DFT results

RPBE gives EuCd2P2 [P-3m1] a volume of 24.3 Å³/atom.
In the lab, Ba2EuSbO6 (Fm-3m) shows a volume of 15.29 Å³/atom (diffraction). BLYP gives double perovskite Ba₂EuSbO₆ a volume of 16.4 Å³/atom.
vdW-DF2 gives pyrite-type zinc disulfide a volume of 19.8 Å³/atom.
HSE06 gives LaRu4Sb12 [Im-3] a volume of 23.4 Å³/atom.
Measurements on CsCdInTe3 (C2/c) find a volume of 39.58 Å³/atom (293 K, diffraction). r²SCAN0 predicts that CsCdInTe₃ [C2/c] has a volume of 40.8 Å³/atom.
In the lab, PdSe2 (Pbca) shows a volume of 21.20 Å³/atom (diffraction). PBEsol gives orthorhombic palladium diselenide a volume of 19.4 Å³/atom.
When HgIn2Te4 (I-4) is measured, the volume is 33.81 Å³/atom (diffraction). PBE gives defect chalcopyrite HgIn2Te4 [I-4] a volume of 37.2 Å³/atom.
In the lab, Ba5Nb4O15 (P-3m1) shows a volume of 14.28 Å³/atom (298 K, diffraction). optB86b-vdW predicts that hexagonal perovskite Ba₅Nb₄O₁₅ has a volume of 14.3 Å³/atom.